Calculated properties

orthorhombic aluminium titanate (Al2TiO5) (Pnnm), under biaxial strain of +1% in the (010) plane
functional: DFT-PBEsol
volume: 11.9 Å³ per atom

monoclinic Sn4S2OSe3Te2 (Pm), under biaxial strain of +2.4% in the (001) plane
functional: rev-vdW-DF2
volume: 25.9 Å³ per atom

Lu2Si2O7 (C2/m), at 1.5 GPa
functional: PET-OMAD-S (machine-learned potential)
volume: 12.6 Å³ per atom
lab value: Lu2Si2O7 (C2/m) at ambient pressure: volume 12.51 Å³/atom (293 K, diffraction)

C6Cl4S6Os2 (C2/m), at 2 GPa
functional: BEEF-vdW
volume: 25.0 Å³ per atom

tetragonal WPd3 (P4/mmm)
functional: BEEF-vdW
volume: 15.7 Å³ per atom

CsCl-type iron monosilicide
functional: DFT-r2SCAN
volume: 10.2 Å³ per atom

orthorhombic Ag2HgSnSe4 (Pmn21), uniaxial strain ε = +1% along [010]
functional: SOGGA
volume: 27.1 Å³ per atom
lab value: unstrained Ag2HgSnSe4 (Pmn21): volume 27.13 Å³/atom (diffraction)

tetragonal BaAgPO4 (P-42c)
functional: OFR2
volume: 19.2 Å³ per atom

trigonal Ca6SO2F6 (P-31m)
functional: HSE06+D3(BJ)
volume: 14.5 Å³ per atom

trigonal Au5In2Sn2 (P-3m1), pressurized to 2 GPa
functional: optPBE-vdW
volume: 22.7 Å³ per atom

trigonal neptunium trihydride (NpH3) (P-3m1), under biaxial strain of +1.2% in the (0001) plane
functional: DFT-PBEsol
volume: 9.4 Å³ per atom

trigonal ordered SbGaS0.5Se2.5 (P-3m1)
functional: r²SCAN+D3(BJ)
volume: 23.7 Å³ per atom

In2Al3PAs4 (Imm2), +1% biaxial strain in the (001) plane
functional: MACE-MPA-0+D3(BJ) (machine-learned potential)
volume: 24.5 Å³ per atom

triclinic C31H16Br2N9 (P-1), pressurized to 1.5 GPa
functional: PET-OMAD-S+D3(BJ) (machine-learned potential)
remark: doubtful: the cell isn't fully relaxed
volume: 10.5 Å³ per atom
lab value: C31H16Br2N9 (P-1) at ambient pressure: volume 12.22 Å³/atom (293 K, diffraction)

tetragonal La6Sn3O2 (I4/mmm), under biaxial strain of +1.6% in the (001) plane
functional: BEEF-vdW
volume: 30.4 Å³ per atom

Cu2Sb-type manganese aluminum germanide (P4/nmm), uniaxial strain ε = +0.5% along [100]
functional: PET-OMat-S (machine-learned potential)
volume: 14.9 Å³ per atom
lab value: unstrained MnAlGe (P4/nmm): volume 15.15 Å³/atom (diffraction)